Calculated properties

## Li2SO4·H2O (P2_1)
DFT-PBE results
lattice constant a: 5.561 Å
lattice constant b: 4.912 Å
unit cell dimension c: 8.290 Å
unit cell parameter beta: 107.17 deg
measured: a = 5.448, b = 4.834, c = 8.141 Å (single crystal, 90 K, single-crystal X-ray diffraction, on the paper's own axes)

## ZrGeO4 (I41/a)
BLYP results
calculated minimum direct band gap: 3.79 eV

## alpha-cadmium phosphide (P4_2/nmc)
DFT-HSE06 results
calculated minimum direct band gap: 0.66 eV
measured: band gap = 0.55 eV (bulk)

## KSb (P2_1/c)
DFT (LDA) results
V/N: 35.1 A^3/atom
measured: volume = 37.39 Å³/atom (diffraction)

## ilmenite nickel(II) titanate
optB86b-vdW results
V/N: 10.0 A^3/atom
measured: volume = 10.11 Å³/atom (diffraction)

## LaNi12B6 (Cmc21)
DFT-HSE06 results
net spin moment: 0.05 μB per atom

## perite (BiPbO2Cl), with r2SCAN cell and atomic positions
G0W0 from r2SCAN results
calculated energy band gap: 3.51 eV
measured: optical gap = 2.45 eV (at an unstated temperature, by diffuse reflectance, on a powder)

## monoclinic zinc tungstate
DFT-HSE06 results
remark: of the electrons alone, at long wavelengths
optical index n: 2.11
double refraction: 0.142
measured: refractive index = 2.2

## alpha-niobium dioxide
optB86b-vdW results
ΔHf: -2.72 eV per atom
measured: formation enthalpy = -796.2 kJ/mol (298 K)

## PbCsI2Br (Pnma)
SCAN results
V/N: 45.4 A^3/atom
measured: PbCsI2Br (P21/m): volume = 48.16 Å³/atom (295 K, diffraction)

## tolbachite (cupric chloride)
optB86b-vdW results
spin magnetic moment μS on the copper atom: 0.46 μ_B
measured: ordered moment = 0.5 μB (monoclinic layered, for Cu, 2 K, neutron powder diffraction)

## tetragonal silver indium diselenide
BEEF-vdW results
calculated energy band gap: 0.00 eV
measured: band gap = 1.2 eV

## Li3NiCoMnO6 (C2)
DFT-r2SCAN results
remark: the highest polar mode's
TO phonon frequency at Γ: 609 cm-1

## Zr2Ba3S7 (P4_2/mnm)
revPBE results
V/N: 27.7 A^3/atom
measured: volume = 26.32 Å³/atom (153 K, diffraction)

## gamma′-tetrairon nitride
optB86b-vdW results
V/N: 10.6 A^3/atom
measured: Fe4N (P-43m): volume = 10.89 Å³/atom (diffraction)

## antifluorite diberyllium boride
BEEF-vdW results
elastic stiffness c33: 270 GPa
elastic stiffness c44: 127 GPa
elastic stiffness c66: 127 GPa

## tetragonal Pb2CsBr5
DFT-PBE results
V/N: 37.2 A^3/atom

## Ti5Ge3 (P63/mcm)
DFT-r2SCAN results
lattice constant a: 7.550 Å
unit cell dimension c: 5.194 Å
measured: a = 7.552, c = 5.234 Å (Mn5Si3 type (D8_8), X-ray diffraction)

## CuSCN (Pbca)
OFR2 results
ΔHf: 0.18 eV per atom

## zinc-blende gallium(III) arsenide
r2SCAN+rVV10 results
longitudinal sound speed: 5.10 km/s
transverse sound velocity: 2.99 km/s
θD: 348 K
measured: longitudinal speed of sound = 5.24 km/s, transverse speed of sound = 3.35 km/s (300 K), Debye temperature = 356 K (210 K, calorimetric)

## MoAg2I4O14 (C2/c)
DFT-HSE06 results
V/N: 15.3 A^3/atom
measured: volume = 14.80 Å³/atom (293 K, diffraction)

## zircon-type LuPO4 (I41/amd)
rVV10 results
polycrystalline shear modulus G: 70.2 GPa
isotropic Young's modulus: 183 GPa
isotropic Poisson's ratio: 0.301
elastic stiffness c11: 291 GPa
elastic stiffness c12: 30.2 GPa
elastic stiffness c13: 101 GPa
measured: shear modulus = 73.3 GPa (Hill average of elastic constants measured by Brillouin scattering), Young's modulus = 192.1 GPa (Hill average of elastic constants measured by Brillouin scattering), Poisson's ratio = 0.31 (Hill average of elastic constants measured by Brillouin scattering), C11 = 320 GPa (Brillouin scattering), C12 = 36 GPa (Brillouin scattering), C13 = 115 GPa (Brillouin scattering)

## Nd2Zr2O7 (Fd-3m)
PBE0 results
remark: 4f levels left out
calculated energy band gap: 5.94 eV

## Sn2LiAs2 (R-3m)
optB88-vdW results
V/N: 24.1 A^3/atom

## hexagonal GaPtMn
BEEF-vdW results
lattice constant a: 4.384 Å
unit cell dimension c: 5.604 Å
measured: a = 4.334, c = 5.583 Å (single crystal, 300 K, single-crystal X-ray diffraction)

## Cu2CeSi2 (I4/mmm)
rev-vdW-DF2 results
polycrystalline shear modulus G: 75.0 GPa
isotropic Young's modulus: 185 GPa
isotropic Poisson's ratio: 0.236
elastic stiffness c11: 212 GPa
elastic stiffness c12: 52.5 GPa
elastic stiffness c13: 83.6 GPa

## cubic BZO
BEEF-vdW results
bulk modulus B0: 147 GPa

## Rb3Nb2AsSe11 (Cc)
DFT-r2SCAN results
ΔHf: -0.88 eV per atom

## C15 V2Ta (Fd-3m)
optB86b-vdW results
bulk modulus B0: 205 GPa
measured: bulk modulus = 194 GPa (C15, 298 K)

## chalcopyrite AgGaS2 (I-42d)
rVV10 results
lattice constant a: 5.816 Å
unit cell dimension c: 10.570 Å
measured: a = 5.754, c = 10.3 Å (chalcopyrite)

## PtCaO3 (Cmcm)
r2SCAN+rVV10, corrected for spin-orbit coupling results
ΔHf: -1.87 eV per atom

## zircon-type europium vanadate
HSEsol results
calculated energy band gap: 3.56 eV